DFT results

Q: What does PET-MAD-S 1.6 (machine-learned potential) give for KSc₂AgTe₄ (potassium scandium silver telluride) (P2/m)?
A: The formation energy is -1.2 eV/atom.

Q: What does DFT-PBE give for fcc Fe (Fm-3m) (remark: not the ground state)?
A: The magnetic moment is 1.1 μB/atom.
Experiment gives Fe (fcc, Fm-3m) a saturation moment per atom of 2.5 μB (film, metastable fcc, epitaxial, high-spin, lattice constant 3.65 A).

Q: What does SevenNet-0 (machine-learned potential) give for intermetallic AgAl (P-6m2) (under biaxial strain of -2% in the (0001) plane)?
A: The volume is 17 Å³/atom.
As measured, unstrained AgAl (R-3m) has a volume of 17.18 Å³/atom (diffraction).

Task: estimate the SCAN result for TaMo3As4 (Cmc21) (+4.5% shear strain between [001] and [010]).
Answer: density of states within about 0.4 eV of the Fermi level 0.540 states/eV per atom

Task: estimate the DFT (LDA) result for a freestanding sheet of SbGaSe₂Te (both in-plane lattice constants changed by +1%) (remark: doubtful).
Answer: electron affinity 4.6 eV

Task: estimate the HSE06@PBE result for K₂NaCl₃ (potassium sodium chloride) (P-3m1) (under biaxial strain of +1.5% in the (0001) plane).
Answer: calculated smallest direct gap 6.345 eV

Q: What does DFT (LDA) give for PdSTe (P3m1) (with the lattice vectors of HfSTe)?
A: The density of states within about 0.2 eV of the Fermi level is 0.426 states/eV per atom and the mean Fermi velocity is 2.955 10⁵ m/s.

Task: estimate the DFT-PBEsol result for Rb₂NiO₂ (rubidium nickel oxide) (I4/mmm).
Answer: shear modulus (Hill average) 12.94 GPa, Young's modulus (Hill average) 33.71 GPa, elastic constant C11 39.23 GPa, elastic constant C12 20.11 GPa, elastic constant C13 18.74 GPa and elastic constant C33 68.52 GPa

Q: What does DFT (r2SCAN) give for Ga3N2P (P3m1)?
A: The density of states within about 0.2 eV of the Fermi level is 0.056 states/eV per atom.

Q: What does HSE06@PBE give for SnSiO4 (Cmmm)?
A: The calculated band gap is 3.7 eV.

Task: estimate the DFT-PBEsol result for double perovskite Ba₂FeWO₆ (Fm-3m) (under biaxial strain of +1% in the (001) plane).
Answer: density of states within about 0.2 eV of the Fermi level 0.243 states/eV per atom, spin polarisation near the Fermi level -100 %, largest spin moment on one atom 3.651 μB, energy relative to the unstrained cell 1.508 meV/atom and mean in-plane stress, positive in tension 2.013 GPa
Measurements on unstrained Ba2FeWO6 (I4/m) find an ordered moment of 3.49 μB (for Fe, 10 K, neutron powder diffraction).

Q: What does optB88-vdW give for In5AlAs4N2 (Pmm2)?
A: The density of states within about 0.4 eV of the Fermi level is 0.073 states/eV per atom.

Task: estimate the DFT-PBEsol result for CuPt-ordered In₀.₅Ga₀.₅As.
Answer: volume 26 Å³/atom

Task: estimate the DFT-PBEsol result for Mg₄GeSiO₈ (F-43m).
Answer: volume 10 Å³/atom

Task: estimate the PET-MAD-S 1.6 (machine-learned potential) result for Ba2CaMoO6 (I4/m).
Answer: volume 15 Å³/atom
In the lab, Ba2CaMoO6 (Fm-3m) shows a volume of 14.71 Å³/atom (diffraction).

Q: What does DFT-PBE give for LaCeCu2Sn2 (P-3m1) (-1.5% biaxial strain in the (11-20) plane)?
A: The volume is 24 Å³/atom.

Task: estimate the rigid-ion Morse (force field) result for ordered Mg₀.₇₅Zn₀.₂₅O (P3m1).
Answer: elastic constant C44 32.07 GPa, Poisson's ratio (Hill average) 0.382, longitudinal speed of sound in a polycrystal 7.010 km/s, transverse speed of sound in a polycrystal 3.064 km/s and elastic Debye temperature 450.1 K

Task: estimate the GFN1-xTB (tight binding) result for ordered Ge₀.₅Si₂.₅N₄ (Pm) (sheared by +3.38% between the [001] and [010] axes).
Answer: hole mass (harmonic mean over directions) 1.853 m_e, energy relative to the unstrained cell 2.623 meV/atom and shear stress 2.151 GPa

Task: estimate the RPBE result for MgCdW₂O₈ (magnesium cadmium tungsten oxide) (P2) (remark: doubtful: it includes the strain energy of another functional's geometry).
Answer: formation energy -2.0 eV/atom

Q: What does DFT-PBE give for Ga₄P₂AsSb (Cm) (sheared by +0.75% between the [100] and [010] axes)?
A: The mean distance to the nearest neighbour is 2.434 Å, the shortest distance from As to its first shell of neighbours is 2.440 Å and the longest distance from As to its first shell of neighbours is 2.512 Å.

Q: What does DFT-PBEsol give for rhombohedral BaTiO₃ (-4.5% uniaxial deformation along [0001])?
A: The lattice constant a is 5.689 Å, the lattice constant c is 6.632 Å, the density is 6.250 g/cm³, the mean distance to the nearest neighbour is 2.069 Å and the mean transverse strain is 0.702 %.
In experiments on unstrained BaTiO3 (rhombohedral, R3m), a = 5.656, c = 6.951 Å (hexagonal axes). In experiments on unstrained BaTiO3 (tetragonal, P4mm), the density is 6000 kg/m³, or 6 g/cm³.

Task: estimate the EAM (force field) result for intermetallic TiAl₂ (Cmmm) (biaxially strained by -3.6% in the (001) plane, cell otherwise fixed).
Answer: lowest optical phonon at the zone centre (negative if imaginary) 236.2 cm⁻¹

Task: estimate the MACE-MPA-0 (machine-learned potential) result for intermetallic MnFe₄ (R-3m).
Answer: volume 11 Å³/atom

Task: estimate the DFT (r2SCAN) result for BaCaLuAsO₆ (F-43m).
Answer: hole mass (harmonic mean over directions) 1.311 m_e